Calculated properties

monoclinic zirconium(IV) oxide [P21/c, monoclinic], +1.5% biaxial strain in the (001) plane
functional: PET-MAD-S 1.6 (machine-learned potential)
energy relative to the unstrained cell: 6.285 meV/atom
mean in-plane stress, positive in tension: 5.589 GPa

KYSn2O6 [P4/mmm, tetragonal]
functional: DFT-PBEsol
density: 5.876 g/cm³
mean distance to the nearest neighbour: 2.169 Å
lattice constant a: 4.011 Å
lattice constant c: 8.105 Å
mean distance from the Sn site to its 6 nearest neighbours: 2.033 Å

Sr2HfSnO6 [I4/m]
functional: DFT-PBE
mean electron effective mass: 0.39 m_e

ilmenite magnesium metastannate, at 5 GPa
functional: r2SCAN+D3(BJ)-ATM+SOC
calculated smallest direct gap: 3.939 eV

Ag2Cu7Sn2Sb [P3m1, trigonal]
functional: WC
formation energy: 0.11 eV/atom

C (carbon), isolated sheet
functional: revPBE
work function: 4.16 eV

ordered NaBr0.25Cl0.75 [Pm-3m, cubic], +1.5% biaxial strain in the (001) plane
functional: DFT-PBEsol
density: 2.458 g/cm³
mean distance to the nearest neighbour: 2.824 Å
shortest distance from Br to its first shell of neighbours: 2.824 Å
longest distance from Br to its first shell of neighbours: 2.884 Å
strain normal to the (001) plane: -0.601 %

Ga2Se3 (gallium sesquiselenide) [R-3c, rhombohedral], at 0.5 GPa
functional: DFT-PBEsol
change in volume: -0.650 %

SnZn3O4 [P3m1]
functional: DFT-PBE
remark: doubtful: the gap is so narrow that the bands may be inverted
hole mass (harmonic mean over directions): 0.900 m_e

GaAs (gallium monoarsenide), +2% uniaxial strain along [111]
functional: GFN1-xTB (tight binding)
remark: without LO-TO splitting
highest zone-center phonon frequency: 212 cm-1
experimental value: unstrained GaAs (F-43m): highest zone-centre phonon 268.2 cm⁻¹ (far-infrared ellipsometry)

ordered Na0.5Li0.5TaO3 [Amm2, orthorhombic]
functional: HSE06@PBE
calculated smallest direct gap: 4.686 eV

Ta3VO10 [Pm]
functional: DFT (LDA)
remark: doubtful: it includes the strain energy of another functional's geometry
formation energy: -3.01 eV/atom